## AgSbS2 [P2/c], (001) surface, 10.8 Å film
MS1 results
remark: doubtful: it includes the strain energy of another functional's geometry
surface formation energy: 0.07 J m⁻²

## ScCu4Al [F-43m], neutral Sc-on-Cu antisite, 24-atom cell, from the pure elements
DFT (r2SCAN) results
defect formation energy: 1.65 eV

## triclinic Ga6In2AsSe7 [P1, triclinic], dopants on mutually distant sites
PBEsol+D3(BJ) results
remark: doubtful: it includes the strain energy of another functional's geometry
energy change ΔE on forming the pair from isolated defects: 0.018 eV

## hexagonal Zr5Ge4 [P63/mcm, hexagonal], Mo replacing Zr (8-fold site), on 1 of 20 sublattice sites
r2SCAN-L results
average DOS within approximately ±0.4 eV of the Fermi level: 0.434 states/eV per atom

## tetragonal ordered Hf0.2Ti0.8N [I4/mmm, tetragonal], Bi replacing Hf, on 1 of 5 sublattice sites
HISS results
remark: doubtful: the cells may differ in a second way, such as a distortion that only some of them made, so their differences needn't come from the stated change
average DOS within approximately ±0.4 eV of the Fermi level: 0.172 states/eV per atom

## Ge2BiSb3Te8 [Pm], sheet, 1 layer
HSE06@PBE results
remark: doubtful
electron affinity χ: 4.60 eV

## (11-20)-oriented trigonal VCrCsCl6 surface [P312, trigonal], 9.3-Å-thick slab
DFT (r2SCAN) results
E_vac − E_VBM: 5.23 eV

## (11-20)-oriented rhombohedral InSbSe2 surface [R-3m, rhombohedral], 14.6-Å-thick slab
DFT (r2SCAN) results
E_vac − EF: 4.09 eV

## (010)-oriented orthorhombic Cd2MgS3 surface [Cmc21, orthorhombic], 10.6-Å-thick slab
hybrid DFT (HSE06) results
calculated minimum direct energy gap: 3.007 eV

## ZrTiPd2 [P4/mmm], (110) surface, 10.8 Å film
HSEsol results
remark: doubtful: it includes the strain energy of another functional's geometry
surface formation energy: 1.75 J m⁻²

## hexagonal Zn3PrP3 [P63/mmc, hexagonal], Ga replacing Zn (3-fold site), on 1 of 18 sublattice sites
DFT (PBEsol) results
cell length a: 3.979 Å
c: 19.56 Å
average distance from the dopant site to its 3 nearest neighbors: 2.299 Å
relative variation of the volume per atom: 0.223 %

## HgZn4S3Se2 [Imm2], (100) surface, 7.9 Å film
DFT (PBEsol) results
surface formation energy: 0.40 J m⁻²

## Mg5MnPt6 [Immm], (001) surface, 18.7 Å film
hybrid DFT (HSE06) results
remark: doubtful: it includes the strain energy of another functional's geometry
surface formation energy: 1.56 J m⁻²

## monoclinic CuAsF5 [C2/c, monoclinic], O replacing F (next to 1 As), on 1 of 20 sublattice sites
r2SCAN+D3(BJ)-ATM results
remark: not the ground state
net spin magnetization integrated over the cell: 5 Bohr magnetons
highest spin magnetic moment among all atomic sites: 1.052 Bohr magnetons

## triclinic Te3Se8IO3 [P1, triclinic], intermediate pair configuration
hybrid DFT (HSE06) results
calculated maximum gap around the Fermi energy: 1.638 eV
calculated energy separation between the highest filled and lowest empty states: 1.638 eV

## Hf6MoAl [I4/mmm]
r2SCAN+rVV10+SOC results
average DOS within approximately ±0.2 eV of the Fermi level: 0.771 states/eV per atom

## rhombohedral TaLa2KO6 [R3, rhombohedral], Ti replacing Ta, on 1 of 4 sublattice sites
optB88-vdW results
remark: doubtful: it includes the strain energy of another functional's geometry
ΔE_sub: 2.22 eV

## Cd2SeTe [P4/nmm], (100) surface, 8.3 Å film
hybrid DFT (HSE06) results
calculated bandgap energy: 1.72 eV

## GaNi4Pt4, thin film exposing the (100) face, ≈8-Å-thick layer with the outermost Ni substituted by Au, indices in the ordered crystal's lattice basis
PBEsol+DMFT results
calculated bandgap energy: 0.00 eV

## monoclinic Al2ScYN4 [C2/m, monoclinic], neutral Y-on-Sc antisite defect, 32 atoms/cell
SOGGA results
calculated maximum gap around the Fermi energy: 0.592 eV
calculated energy separation between the highest filled and lowest empty states: 0.592 eV

## HgZn4STe4 [Imm2]
MACE-MPA-0 (machine-learned potential) results
remark: without LO-TO splitting
top zone-centre optical mode: 265 cm⁻¹

## MgScHf, (100) film, about 8 Å thick
hybrid DFT (HSE06) results
average DOS within approximately ±0.2 eV of the Fermi level: 0.795 states/eV per atom

## YTaN2O [Ima2]
hybrid DFT (HSE06) results
calculated bandgap energy: 1.74 eV
expt.: YTaN2O (alloy, Pnma): band gap = 2.1 eV (diffuse reflectance)

## tetragonal InPt6Cr [P4/mmm, tetragonal], Cu replacing Cr, on 1 of 4 sublattice sites
hybrid DFT (HSE06) results
average DOS within approximately ±0.4 eV of the Fermi level: 0.585 states/eV per atom
degree of spin polarisation around EF: 7.91 %
highest spin magnetic moment among all atomic sites: 3.382 Bohr magnetons

## monoclinic Pd2CaP2 [P2/m, monoclinic]
DFT (r2SCAN) results
cell length a: 4.105 Å
unit-cell parameter b: 4.103 Å
c: 5.005 Å

## monoclinic SnGeSi7C3 [Cm, monoclinic]
MS2 results
remark: doubtful: it includes the strain energy of another functional's geometry
heat of formation: 0.41 eV atom⁻¹

## trigonal Co7Rh5 [P3m1, trigonal], Ag replacing Rh (site 4 of 5), 20% Ag substitution
hybrid DFT (HSE06) results
remark: doubtful: the run may have ended in a false, metastable or unconverged electronic or spin state
average DOS within approximately ±0.4 eV of the Fermi level: 0.456 states/eV per atom
degree of spin polarisation around EF: -24.01 %
net spin magnetization integrated over the cell: 17.25 Bohr magnetons

## rock-salt potassium bromide
WC results
cell volume per atom: 35.2 Å³/atom
expt.: volume = 35.94 Å³/atom (diffraction)

## (010)-oriented orthorhombic CaBa2F6 surface [Immm, orthorhombic], 8.9-Å-thick slab
r2SCAN+SOC results
remark: doubtful: it includes the strain energy of another functional's geometry
surface formation energy: 1.39 J m⁻²

## (11-20)-oriented hexagonal AgBa2LiP2 surface [P-6m2, hexagonal], 8.9-Å-thick slab
hybrid DFT (HSE06) results
surface formation energy: 0.73 J m⁻²

## orthorhombic copper germanium sulfide (Cu2GeS3) [Fdd2, orthorhombic], (010)-oriented surface, 11.2-Å-thick slab
DFT (r2SCAN) results
E_vac − E_VBM: 5.17 eV

## trigonal Nb6Mg3O11 [P-3m1, trigonal], Ba replacing Mg (6-fold site), on 1 of 6 sublattice sites
DFT (PBEsol) results
ΔE_sub: 2.45 eV